First-principles data

PET-OMAD-S+D3(BJ) (machine-learned potential) gives Mo3WS8 (Imm2) (+1.5% biaxial strain in the (010) plane) a mean atomic volume of 17 Å3/atom.
DFT (PBEsol) gives GaInAl2N4 (P4/mmm, no. 123) (at 2 GPa) a mean atomic volume of 10 Å3/atom.
r2SCAN meta-GGA gives Sb2O3 (Fdd2) a mean atomic volume of 22 Å3/atom. Experiment gives Sb2O3 (Fd-3m) a volume of 17.10 Å³/atom (diffraction).
DFT-LDA predicts that MoGeSi (I4mm) (+0.75% uniaxial strain along [001]) has a mean atomic volume of 14 Å3/atom.
MACE-MPA-0 (machine-learned potential) predicts that FeCo3PtNi3 (Pmm2) has a mean atomic volume of 12 Å3/atom.
MACE-MPA-0 (machine-learned potential) predicts that K3TaO8 (I-42m) has a mean atomic volume of 16 Å3/atom.
MACE-MPA-0 (machine-learned potential) predicts that hexagonal NiSe (P63/mmc, no. 194) has a mean atomic volume of 16 Å3/atom. When it is measured, the volume is 15.55 Å³/atom (diffraction).
DFT (PBE) gives Ir4GeSi3 (Pm, no. 6) a mean atomic volume of 15 Å3/atom.
PET-OMat-S (machine-learned potential) gives MgCd3Zn2S6 (P3m1, no. 156) (uniaxial [1-100] strain of -1.5%) a mean atomic volume of 23 Å3/atom.
MACE-MPA-0 (machine-learned potential) predicts that EuRu2GaAs (I4mm) (+0.75% biaxial strain in the (001) plane) has a mean atomic volume of 19 Å3/atom.
r2SCAN meta-GGA predicts that LiAuSn2 (P-3m1, no. 164) has a mean atomic volume of 23 Å3/atom.
DFT (PBE) predicts that TaWMoP3 (Amm2, no. 38) (uniaxial [100] strain of +2.4%) has a mean atomic volume of 15 Å3/atom.
DFT (PBE) gives Sn3SiO8 (Cmmm, no. 65) a mean atomic volume of 12 Å3/atom.
PET-OMAD-S (machine-learned potential) predicts that ZrSe2 (P42/nmc, no. 137) has a mean atomic volume of 23 Å3/atom.
optB88-vdW predicts that HfSSe (P3m1, no. 156) has a mean atomic volume of 24 Å3/atom.
MACE-MPA-0 (machine-learned potential) gives A15 Nb3Ir a mean atomic volume of 17 Å3/atom. Experiment gives it a volume of 16.89 Å³/atom (diffraction).
DFT (PBE) predicts that Fe5Sn2As (Pbam, no. 55) has a mean atomic volume of 14 Å3/atom.
rigid-ion Morse (force field) gives SiGeO4 (I41md, no. 109) (uniaxial [001] strain of -2%) a mean atomic volume of 9 Å3/atom.
DFT (PBEsol) gives BiRuO3 (R3c, no. 161) ((11-20)-plane biaxial strain: -1%) a mean atomic volume of 12 Å3/atom.
DFT (PBEsol) gives Ge2SSe (R-3m) a mean atomic volume of 20 Å3/atom.
vdW-DF-cx predicts that Pb3O2Se (I4/mmm) has a mean atomic volume of 22 Å3/atom.
DFT (PBE) gives TaMo2 (Fmmm) (+0.75% biaxial strain in the (001) plane) a mean atomic volume of 17 Å3/atom.
MACE-MPA-0 (machine-learned potential) gives TaNbFe4Al2 (R-3m) a mean atomic volume of 13 Å3/atom.
MACE-MPA-0 (machine-learned potential) predicts that ScCrGa2 (P4/mmm, no. 123) (remark: not the ground state) has a mean atomic volume of 17 Å3/atom.
r2SCAN+rVV10 predicts that Fe2OSe (P4/mmm, no. 123) (remark: not the ground state; doubtful) has a mean atomic volume of 14 Å3/atom.
EAM (force field) predicts that NiAu (C2/m, no. 12) has a mean atomic volume of 14 Å3/atom.
DFT (PBE) gives LuBi2O4Cl (P4/mmm, no. 123) a mean atomic volume of 17 Å3/atom. When it is measured, the volume is 16.18 Å³/atom (diffraction).
DFT (PBEsol) predicts that MgCdC12 (P6/mmm) has a mean atomic volume of 12 Å3/atom.
optB88-vdW predicts that SnCl4 (C2/c) has a mean atomic volume of 27 Å3/atom.
CHGNet 0.3.0 (machine-learned potential) gives Ti3V2Si3 (P63/mcm, no. 193) ((10-10)-plane biaxial strain: +1.5%) a mean atomic volume of 15 Å3/atom.
DFT (PBEsol) gives PbZnSeTe (R3m, no. 160) a mean atomic volume of 25 Å3/atom.
DFT-LDA gives Br2Cl3F3 (Cm) (-1.2% uniaxial strain along [010]) (remark: doubtful: it relaxed to a cell whose proportions differ from the given one's by over 8%) a mean atomic volume of 19 Å3/atom.